Calculated properties

Within DFT (PBEsol), Hf1 N2 Nb1 (P4/mmm) is found to have a ΔEf of -1.60 eV/atom. Co1 Pt1 Si2 (Pmc2_1) (biaxially strained by +1.5% in the (001) plane) was studied in vdW-DF-cx, where its calculated energy band gap equals 0.00 eV. Ag1 Li2 O4 Ta1 (P-6m2) was studied in DFT (PBEsol), where its calculated energy band gap equals 0.00 eV. α-LiFeO2-type lithium indium oxide (ε = +2% along [001], all other strain components zero) was studied in PET-OMAD-S (machine-learned potential), where its lowest zone-center optical phonon frequency (negative if imaginary) equals 126.5 cm-1. Within DFT-LDA, S1 Se1 Sn3 Te1 (P3m1) is found to have a lowest zone-center optical phonon frequency (negative if imaginary) of 49.81 cm-1. Within DFT-LDA, MnP-type NiSi (Pnma) is found to have a ΔEf of -0.60 eV/atom. As measured, it has a formation enthalpy of -86.3 kJ/mol. Fe1 Mn1 Mo2 (P4/mmm) was studied in vdW-DF-C09, where its magnetization M equals 0.51 μB per atom. Within SevenNet-l3i5 (machine-learned potential), hexagonal WSi2 (P6222) is found to have a lowest zone-center optical phonon frequency (negative if imaginary) of 86.95 cm-1. PZT 50/50 (P4/mmm) was studied in r2SCAN meta-GGA (remark: doubtful), where its electron band mass equals 0.82 m0. C2 Ge2 Si3 Zr1 (P3m1) (P = 5 GPa) was studied in DFT (PBEsol), where its volume per atom equals 14.2 Å^3/atom. Within DFT (PBEsol), Hg2 Se1 Te1 (R3m) (P = 3 GPa) is found to have a lattice parameter a of 4.395 Å, a c lattice constant of 21.54 Å, a crystal density of 8.402 g/cm³ and an average nearest-neighbor distance of 2.651 Å. Within DFT (PBE), Y2AlN3 (P-3m1) (at 8 GPa) is found to have a hole conductivity effective mass (directional harmonic mean) of 0.419 m0. Cd2 S1 Se1 (P4/mmm) (P = 2 GPa) was studied in DFT-LDA (remark: doubtful), where its density of states N(E) averaged over approximately EF ± 0.2 eV equals 0.157 states/eV per atom. Mg2 O3 Zn1 (P6_3mc) was studied in r2SCAN meta-GGA, where its energy relative to the P3m1 ordering with 17% unlike pairs equals -1.903 meV per atom. Ti2WPtSi4 (Pm) was studied in PET-OMat-S (machine-learned potential), where its Voigt–Reuss–Hill shear modulus equals 57.84 GPa and its E_VRH equals 154.4 GPa. Within DFT (PBEsol), Ag1 Au4 In1 (P-6m2) is found to have a ΔEf of -0.07 eV/atom. N3 Nb1 Ti2 (Immm) (biaxially strained by +2% in the (100) plane) was studied in DFT (PBE), where its density of states N(E) averaged over approximately EF ± 0.2 eV equals 0.453 states/eV per atom, its strain-induced change in total energy equals 13.55 meV per atom and its average in-plane normal stress (+ tensile, − compressive) equals 10.67 GPa. Within SevenNet-0 (machine-learned potential), A15 V3Si (Pm-3n) (+1.5% biaxial strain in the (001) plane, other dimensions held) is found to have a strain-induced change in total energy of 7.617 meV per atom and an average in-plane normal stress (+ tensile, − compressive) of 6.003 GPa. Within HSE06 hybrid DFT, Gd1 La1 O3 (P3m1) is found to have a magnetization M of 1.40 μB per atom. Within DFT (PBEsol), SnGe2Se3 (P-3m1) (+3% biaxial strain in the (0001) plane, other dimensions held) is found to have an average nearest-neighbor distance of 2.881 Å, a shortest Sn–neighbor distance in the first coordination shell of 2.996 Å and a largest Sn–ligand distance in the first coordination shell of 2.996 Å. Within DFT (PBEsol), Fe2 Mn1 Si1 (Fm-3m) ([111] axis strained uniaxially by +2.4%) is found to have a density of states N(E) averaged over approximately EF ± 0.2 eV of 1.000 states/eV per atom, a Fermi-surface average of vF of 1.309 10⁵ m/s, a spin polarization near the Fermi level of 97.84 %, a maximum site-projected spin moment of 2.422 Bohr magnetons, a strain-induced change in total energy of 7.939 meV per atom and a tension-positive uniaxial stress of 9.723 GPa. In2 Li1 Pt1 (Fm-3m) was studied in SCAN, where its volume per atom equals 16.9 Å^3/atom. Ba2 O6 Pb1 Ti1 (Amm2) (biaxially strained by +3.6% in the (100) plane) was studied in DFT (PBEsol), where its electron band mass equals 0.71 m0. Mo1 O5 Zr1 (Pm) (biaxially strained by -0.5% in the (010) plane) was studied in revPBE, where its volume per atom equals 14.1 Å^3/atom.